Simulation summary

Calculations on orthorhombic GaVO₄ (Cmcm) with PBEsol yield a volume of 11.5 Å³ per atom.
With LDA, we obtain for WSSe (R3m) a volume of 18.2 Å³ per atom.
With PBEsol, we obtain for Al2GaAs3 (R3) a volume of 22.8 Å³ per atom.
With HISS, we obtain for HfV3P2 (I4mm) (+0.75% biaxial strain in the (110) plane) a volume of 13.8 Å³ per atom.
With PET-OMAD-S (machine-learned potential), we obtain for tetragonal W₅MoAl₂ (P-4m2) a volume of 15.2 Å³ per atom.
With PBEsol, we obtain for CdIn4Sb4Se (R3m) a volume of 33.4 Å³ per atom.
Calculations on Sn4SSeTe2 (Pmm2) with vdW-DF-C09 yield a volume of 29.0 Å³ per atom.
Calculations on B2 PdCu (at 8 GPa) with PET-OMAD-S (machine-learned potential) yield a volume of 12.4 Å³ per atom. In experiments on PdCu (Pm-3m) at ambient pressure, the volume is 13.34 Å³/atom (diffraction).